{"formula": "Ag2 Se3 Zr1", "sg": "P1, #1", "xc": "r2SCAN meta-GGA", "Pugh ratio (K/G)": 2.57, "speed of longitudinal sound waves [km/s]": 3.26, "transverse acoustic velocity [km/s]": 1.65, "mean acoustic wave velocity [km/s]": 1.85, "Debye temperature θD [K]": 194, "glass limit of κ_lat [W m-1 K-1]": 0.45}
{"formula": "S3 Ti2", "sg": "P2_1/m, #11", "xc": "r2SCAN meta-GGA", "percentage of solar radiation absorbed by an opaque slab [%]": 59, "T_vis of a 10 nm film [%]": 49, "energy width ΔE of the hyperbolic window [eV]": 0.00, "mean ε2 over 800–2500 nm (interband only, no Drude term)": 27}
{"formula": "Ba2AlTaO6", "sg": "Fm-3m", "xc": "GW (G0W0 from r2SCAN)", "theoretical lowest direct bandgap [eV]": 5.72, "quasi-particle pole strength at the valence band top": 0.77, "quasiparticle renormalization factor Z at the CBM": 0.82, "bandgap calculated with spin–orbit coupling (SOC) [eV]": 5.62, "theoretical smallest same-k valence-to-conduction gap with SOC [eV]": 5.62}
{"formula": "Ca2Rh4AuSb3", "sg": "P-4m2", "xc": "r2SCAN meta-GGA", "cell volume per atom [Å3/atom]": 20.7}
{"formula": "In3 Ir1 Ti12", "sg": "P4/mmm, #123", "xc": "r2SCAN meta-GGA", "volume magnetization μ0M [T]": 0.58, "spin polarization P at the Fermi energy [%]": 30}
{"formula": "Pd2AuGe4", "sg": "R-3m", "xc": "r2SCAN meta-GGA", "energy width ΔE of the hyperbolic window [eV]": 0.00, "mean ε2 over 800–2500 nm (interband only, no Drude term)": 39}
{"formula": "Cr1 Na2 Te6 Ti2", "sg": "P-1, #2", "xc": "HSE06 hybrid DFT", "theoretical bandgap energy [eV]": 0.30}
{"formula": "PuSn3", "sg": "Pm-3m", "measured": "volume 24.81 Å³/atom (diffraction)", "xc": "r2SCAN meta-GGA", "cell volume per atom [Å3/atom]": 25.5}